Computed values

Task: estimate the DFT-LDA result for CdAuSb in #129.
Answer: atomic volume 24 A^3/atom

Q: What does r2SCAN meta-GGA give for AlGaAsP in Pmm2 (+1.2% biaxial strain in the (010) plane)?
A: The atomic volume is 22 A^3/atom.

Task: estimate the PET-OMAD-S (machine-learned potential) result for ZrMoN2 in #187 (uniaxially strained by +1% along [1-100]).
Answer: atomic volume 11 A^3/atom

Q: What does SevenNet-0 (machine-learned potential) give for FePtCoNi in Pmmm?
A: The atomic volume is 12 A^3/atom.

Q: What does spline MEAM (force field) give for open-framework Si (Si24) in #63 (under biaxial strain of +3% in the (100) plane)?
A: The atomic volume is 22 A^3/atom.
In the lab, unstrained Si (Fd-3m) shows a volume of 20.02 Å³/atom (298 K, diffraction).

Q: What does DFT-LDA give for Pb3MgSnS5 in #107?
A: The atomic volume is 23 A^3/atom.

Task: estimate the revTPSS result for HfZrO4 in P-4m2.
Answer: atomic volume 11 A^3/atom

Task: estimate the r2SCAN meta-GGA result for La2LuAlO6 in #12 (uniaxially strained by +0.8% along [001]).
Answer: atomic volume 13 A^3/atom

Task: estimate the DFT-LDA result for ScRuGe in #189 (under biaxial strain of -2.4% in the (0001) plane).
Answer: atomic volume 15 A^3/atom

Task: estimate the PET-OMat-S (machine-learned potential) result for Sc3Fe2AlO9 in Cmmm.
Answer: atomic volume 11 A^3/atom

Q: What does PET-OMat-S (machine-learned potential) give for Pt2CoNiSi4 in #6 (under 12 GPa pressure)?
A: The atomic volume is 13 A^3/atom.

Q: What does r2SCAN meta-GGA give for rock-salt ScBi?
A: The atomic volume is 27 A^3/atom.

Task: estimate the DFT-LDA result for In2GaAl3P6 in #8.
Answer: atomic volume 22 A^3/atom

Task: estimate the DFT (PBEsol) result for ordered SrHf0.5Ti0.5O3 in #12.
Answer: atomic volume 13 A^3/atom

Task: estimate the SevenNet-0 (machine-learned potential) result for MnFe2Co2Ni7 in #38 (under biaxial strain of -3.6% in the (001) plane).
Answer: atomic volume 11 A^3/atom

Q: What does PET-MAD-S 1.6 (machine-learned potential) give for Cs2Pb2F3I3 in #25?
A: The atomic volume is 40 A^3/atom.